* Sm2Pt3Ge5 (Ibam): r2SCAN atomic volume 18.9 Å³/atom
* K2NaAu (Cmcm): r²SCAN+rVV10 atomic volume 39.6 Å³/atom
* Ni1 O6 W2 (#136): r²SCAN+U atomic volume 10.8 Å³/atom
* Ir1 N1 Re4 (#187): r2SCAN atomic volume 12.9 Å³/atom
* Ba1 Mo2 O8 Rb2 (#166): r²SCAN+rVV10 atomic volume 17.7 Å³/atom
* Ca1 Hf2 N5 Sc2 (#12): r2SCAN atomic volume 12.0 Å³/atom
* C2 Cu1 N4 Sm1 (#166): r2SCAN atomic volume 16.5 Å³/atom
* Ag2 Rh3 Th1 (#164): r2SCAN atomic volume 17.4 Å³/atom
* NaSr4B3N6 (Im-3m): r²SCAN+rVV10 atomic volume 15.1 Å³/atom [experimental value: volume = 15.48 Å³/atom (diffraction)]
* Pd6 Ti1 W1 (#123): r2SCAN atomic volume 14.8 Å³/atom
* Ba1 F6 Sn1 (#148): r²SCAN+rVV10 atomic volume 14.2 Å³/atom
* Al3 N4 Ta1 (#156): r2SCAN atomic volume 10.5 Å³/atom
* Hf2 O24 Sb1 Ti9 (#3): HSEsol atomic volume 10.5 Å³/atom
* Au2 N3 Ta4 (#194): PBEsol atomic volume 12.9 Å³/atom
* Ni3Pt8Cu (P-3m1): r2SCAN atomic volume 14.2 Å³/atom
* Zr3In2C2 (P-3m1): r2SCAN atomic volume 18.1 Å³/atom